{"compound": "BaPb2Hf2S7", "space_group": "Cmc21", "system": "start: r²SCAN", "method": "G₀W₀@r2SCAN", "minimum direct gap from r²SCAN-based G₀W₀ [eV]": 2.21, "r2SCAN-based G0W0 direct–fundamental gap difference [eV]": 0.00}
{"compound": "triclinic Al8 O48 Os1 W11", "space_group": "P1", "system": "start: r²SCAN", "method": "G₀W₀@r2SCAN", "minimum direct gap from r²SCAN-based G₀W₀ [eV]": 4.02, "r2SCAN-based G0W0 direct–fundamental gap difference [eV]": 0.00}
{"compound": "Pt3Se2S4", "space_group": "P3m1", "system": "start: r²SCAN", "method": "G₀W₀@r2SCAN", "minimum direct gap from r²SCAN-based G₀W₀ [eV]": 1.17, "r2SCAN-based G0W0 direct–fundamental gap difference [eV]": 0.38}
{"compound": "T-YTaO4", "space_group": "I41/a", "method": "G₀W₀@r2SCAN", "minimum direct gap from r²SCAN-based G₀W₀ [eV]": 7.01, "r2SCAN-based G0W0 direct–fundamental gap difference [eV]": 0.28, "experiment": "YTaO4 (C2/c): optical gap = 5.0 eV (single crystal, absorption edge from Tauc plots of polarized transmittance)"}
{"compound": "orthorhombic Cs2 P2 S6", "space_group": "Immm", "system": "start: r²SCAN", "method": "G₀W₀@r2SCAN", "minimum direct gap from r²SCAN-based G₀W₀ [eV]": 4.15, "r2SCAN-based G0W0 direct–fundamental gap difference [eV]": 0.00}
{"compound": "monoclinic Hf1 O8 Pb3", "space_group": "P2/c", "system": "start: r²SCAN", "method": "G₀W₀@r2SCAN", "minimum direct gap from r²SCAN-based G₀W₀ [eV]": 1.88, "r2SCAN-based G0W0 direct–fundamental gap difference [eV]": 0.10}
{"compound": "Ca8Ga12O25(O2)", "space_group": "R3m", "system": "start: r²SCAN", "method": "G₀W₀@r2SCAN", "minimum direct gap from r²SCAN-based G₀W₀ [eV]": 5.69, "r2SCAN-based G0W0 direct–fundamental gap difference [eV]": 0.08}
{"compound": "orthorhombic K2SnO3 (potassium metastannate)", "space_group": "Pnma", "system": "start: r²SCAN", "method": "G₀W₀@r2SCAN", "minimum direct gap from r²SCAN-based G₀W₀ [eV]": 4.88, "r2SCAN-based G0W0 direct–fundamental gap difference [eV]": 0.00}
{"compound": "orthorhombic Nb2 Se4 Sr1", "space_group": "Pbcm", "system": "start: r²SCAN", "method": "G₀W₀@r2SCAN", "minimum direct gap from r²SCAN-based G₀W₀ [eV]": 1.20, "r2SCAN-based G0W0 direct–fundamental gap difference [eV]": 0.19}
{"compound": "cubic In1 Li3 O8 V2", "space_group": "P4_332", "method": "G₀W₀@r2SCAN", "minimum direct gap from r²SCAN-based G₀W₀ [eV]": 5.27, "r2SCAN-based G0W0 direct–fundamental gap difference [eV]": 0.05}
{"compound": "HgS", "space_group": "Pnma", "system": "start: r²SCAN", "method": "G₀W₀@r2SCAN", "minimum direct gap from r²SCAN-based G₀W₀ [eV]": 2.99, "r2SCAN-based G0W0 direct–fundamental gap difference [eV]": 0.42, "experiment": "HgS (P3121): band gap = 2.1 eV (red form)"}
{"compound": "hexagonal Mg1 Mo1 N2", "space_group": "P6_3/mmc", "system": "start: r²SCAN", "method": "G₀W₀@r2SCAN", "minimum direct gap from r²SCAN-based G₀W₀ [eV]": 2.29, "r2SCAN-based G0W0 direct–fundamental gap difference [eV]": 1.02}
{"compound": "tetragonal Ga2 Ge1 Mg1 P4", "space_group": "I-42m", "system": "start: r²SCAN", "method": "G₀W₀@r2SCAN", "minimum direct gap from r²SCAN-based G₀W₀ [eV]": 2.38, "r2SCAN-based G0W0 direct–fundamental gap difference [eV]": 0.00}
{"compound": "orthorhombic Ca3 O7 Ti2", "space_group": "Cmc2_1", "system": "start: r²SCAN", "method": "G₀W₀@r2SCAN", "minimum direct gap from r²SCAN-based G₀W₀ [eV]": 4.53, "r2SCAN-based G0W0 direct–fundamental gap difference [eV]": 0.06, "experiment": "band gap = 3.94 eV (single crystal, 300 K, optical absorption)"}
{"compound": "CaAgSF", "space_group": "Pccm", "system": "start: r²SCAN", "method": "G₀W₀@r2SCAN", "minimum direct gap from r²SCAN-based G₀W₀ [eV]": 3.26, "r2SCAN-based G0W0 direct–fundamental gap difference [eV]": 0.02}
{"compound": "triclinic H3 O9 P7", "space_group": "P1", "method": "G₀W₀@r2SCAN", "minimum direct gap from r²SCAN-based G₀W₀ [eV]": 6.84, "r2SCAN-based G0W0 direct–fundamental gap difference [eV]": 0.12}
{"compound": "SiPSe", "space_group": "C2", "system": "start: r²SCAN", "method": "G₀W₀@r2SCAN", "minimum direct gap from r²SCAN-based G₀W₀ [eV]": 3.22, "r2SCAN-based G0W0 direct–fundamental gap difference [eV]": 0.17}
{"compound": "Sr2P2S6", "space_group": "P21/c", "system": "start: r²SCAN", "method": "G₀W₀@r2SCAN", "minimum direct gap from r²SCAN-based G₀W₀ [eV]": 4.99, "r2SCAN-based G0W0 direct–fundamental gap difference [eV]": 0.00}